When orthorhombic Mn₃Cu₃GaGe in Amm2, no. 38 is calculated with DFT-r2SCAN, the theoretical density is 7.72 g/cm³, the formation energy ΔE_cp relative to the most competing phases is 99 meV atom⁻¹, the cohesive energy (E_coh) is 3.58 eV/atom and the D(E_F) is 0.49 per eV per atom.

We ran DFT-r2SCAN on orthorhombic HfTaN₃ in Pnma, no. 62 and found that its formation energy per atom is -1.47 eV/atom.

When Th2TiWN6 in R3 (no spin) is calculated with DFT-r2SCAN, the formation energy per atom is -1.55 eV/atom.

When Bi2CrS4 in P-1 is calculated with r2SCAN+rVV10, the theoretical density is 6.22 g/cm³, the formation energy ΔE_cp relative to the most competing phases is 59 meV atom⁻¹, the cohesive energy (E_coh) is 3.62 eV/atom and the D(E_F) is 0.04 per eV per atom.

We ran DFT-HSE06 on cubic SiO₂ in Ia3̄d, no. 230 and found that its calculated energy gap is 7.58 eV. As measured, SiO2 (P3221) has an optical gap of 8.5 eV (the onset of absorption, not the exciton's peak, at 80 K, by optical absorption, on a single crystal).

We ran DFT-r2SCAN on tetragonal Ba₃Fe₂Sc₂Ge₂O₅ in I4/mmm, no. 139 and found that its shear modulus μ is 43 GPa and its modulus of elasticity in tension is 109 GPa.

We ran DFT-r2SCAN on orthorhombic LaTa₂NbN₆ in Pnma, no. 62 and found that its average volume per atom is 12.9 Å3/atom.

We ran DFT-r2SCAN on tetragonal FeGa₂Sn in P4/mmm, no. 123 and found that its formation energy per atom is 0.06 eV/atom.